compound  symmetry  system  theory  remark  result  lab value
NbSb2  C2/m, #12  +0.8% biaxial strain parallel to (010)  DFT (r2SCAN)  -  a-axis lattice constant 10.37 Å; cell parameter along the b axis 3.652 Å; unit cell dimension c 8.464 Å; ρ 8.056 g/cc; mean nearest-neighbour distance 2.875 Å; min. Sb–1NN distance 2.833 Å  NbSb2 (C2/m): a = 10.23, b = 3.63, c = 8.33 Å (powder, X-ray diffraction, on the paper's own axes); unstrained NbSb2 (monoclinic, C2/m): density 8.22 g/cm³
monoclinic InSe  C2/m, #12  external pressure of 1 GPa  PBE+D3(BJ)  -  maximum first-shell Se–neighbour separation r_max 2.732 Å; change in cell volume -3.516 %  -
Ru5Co3Al8  Pmmm, #47  +1.12% shear, axes [010] and [001]  DFT (PBEsol)  -  mean nearest-neighbour distance 2.508 Å; min. Ru–1NN distance 2.534 Å; maximum first-shell Ru–neighbour separation r_max 2.961 Å  -
Pb2HfSnO6  P4/mmm  -  r²SCAN+rVV10  doubtful  directional harmonic mean hole mass ⟨1/mh*⟩⁻¹ 1.614 m0  -
InNbO4  Cmmm, #65  +2% biaxial strain parallel to (001)  DFT (PBE)  -  electron effective mass 0.57 m0  -
RbLiTa2O6  R3  on the lattice of KLiTa2O6  mBJ  -  electron effective mass 0.76 m0  -
LaYNb2O8  P2, #3  +1.5% (100) biaxial strain, out-of-plane dimension fixed  DFT (r2SCAN)  -  mean nearest-neighbour distance 1.989 Å; min. Nb–1NN distance 1.856 Å  -
GaAlN2  P3m1, #156  uniaxial strain ε = -1% along [0001]  DFT (PBEsol)  -  cell volume per atom 10.8 Å3/atom  -
ScInGa2Se6  P-3m1, #164  -  DFT (r2SCAN)  -  ρ 5.165 g/cc; mean nearest-neighbour distance 2.568 Å; a-axis lattice constant 3.948 Å; unit cell dimension c 18.41 Å; average distance from the Se site to its first coordination shell 2.715 Å  -
AlB2-type ThAl2  -  -  MACE-MPA-0 (machine-learned potential)  -  lowest optical-branch frequency at the BZ center (negative for an imaginary mode) 142.6 cm^-1  -
HfSn2GeO8  Cmm2, #35  -  MACE-MPA-0 (machine-learned potential)  -  G_VRH 96.85 GPa; Young's modulus (Voigt–Reuss–Hill average) 247.7 GPa; Voigt-Reuss-Hill Poisson ratio ν_VRH 0.279; speed of sound (longitudinal, polycrystalline) 6.615 km s⁻¹; transverse elastic wave velocity in the polycrystal 3.663 km s⁻¹; Debye temperature from elastic wave velocities 533.4 K  -
ScLaBiFeO6  R3, #146  -  BLYP  -  net magnetization 0.50 Bohr magnetons per atom  -
CuCdInO3  P3m1, #156  -  DFT (r2SCAN)  -  ΔEf -1.11 eV/atom  -
W5Mo3  R32  -  DFT (PBEsol)  doubtful  density of states within about 0.2 eV of the Fermi energy 0.469 states/eV per atom  -
NbMoS3Se  P3m1, #156  -  DFT (r2SCAN)  -  density of states within about 0.2 eV of the Fermi energy 0.443 states/eV per atom  -
Ge2HfZrO6  P4/mmm, #123  -  DFT (PBE)  doubtful  directional harmonic mean hole mass ⟨1/mh*⟩⁻¹ 1.640 m0  -
La2YLuO6  P3m1, #156  -0.75% biaxial strain parallel to (0001)  MACE-MPA-0 (machine-learned potential)  -  E(ε) − E(0) 1.243 meV atom⁻¹; average in-plane stress (tensile positive) -1.799 GPa  -
La7Pd3  P63mc  -  AM05  -  density of states within about 0.4 eV of the Fermi energy 1.224 states/eV per atom  -
TiSnS4  Cmmm, #65  -  DFT (r2SCAN)  doubtful  density of states within about 0.2 eV of the Fermi energy 0.080 states/eV per atom  -
Ge5C7  P3m1, #156  -3% (0001) biaxial strain, out-of-plane dimension fixed  r²SCAN+SOC  -  density of states within about 0.4 eV of the Fermi energy 0.138 states/eV per atom  -
Sn3S5Se  P3m1, #156  -  GW (G₀W₀@PBE)  -  computed energy gap 1.46 eV  -
ThIrZn  P-62m, #189  -  MACE-MPA-0 (machine-learned potential)  -  second-order elastic constant C44 44.34 GPa; Voigt-Reuss-Hill Poisson ratio ν_VRH 0.351; speed of sound (longitudinal, polycrystalline) 3.587 km s⁻¹; transverse elastic wave velocity in the polycrystal 1.718 km s⁻¹; Debye temperature from elastic wave velocities 210.2 K  -
SbB2N3  R-3c, #167  -  rev-vdW-DF2  -  ρ 4.737 g/cc; mean nearest-neighbour distance 1.594 Å; a-axis lattice constant 4.996 Å; mean bond length between the Sb site and its 3 nearest neighbours 2.208 Å  -
hexagonal GeO2  -  uniaxial strain ε = +0.75% along [11-20]  DFT (PBE)  -  mean transverse normal strain -0.155 %  -